DFT results

| compound | space group | case | theory | remark | average volume per atom [Å³ per atom] | experiment |
|---|---|---|---|---|---|---|
| SiCO4 | #65 | under 4 GPa pressure | MACE-MPA-0+D3(BJ) (machine-learned potential) | doubtful: it relaxed to a cell whose proportions differ from the given one's by over 8% | 8.0 | - |
| fluorite-type SnO2 | #225 | under 3 GPa pressure | PBE+SOC | - | 11.2 | SnO2 (P42/mnm) at ambient pressure: volume = 11.91 Å³/atom (diffraction) |
| ordered Zr0.75Ti0.25O2 | #121 | (110) biaxial strain, ε = +2% | rigid-ion Morse (force field) | - | 11.4 | - |
| AgCuAu2Sn2 | #71 | [001] axis strained uniaxially by +0.75% | GGA-PBE | - | 19.9 | - |
| ordered Ge0.5Si0.5O2 | #173 | under 9 GPa pressure | rigid-ion Morse (force field) | - | 15.2 | - |
| In8P3NAs4 | #160 | - | GGA-PBEsol | - | 25.3 | - |
| rutile GeO2 | #136 | (110) biaxial strain, ε = +1.5% | GGA-PBE | - | 10.0 | unstrained GeO2 (P42/mnm): volume = 9.26 Å³/atom (diffraction) |
| CsTlCl3 | Fm-3m | +2% uniaxial strain along [111] | r²SCAN | - | 35.0 | - |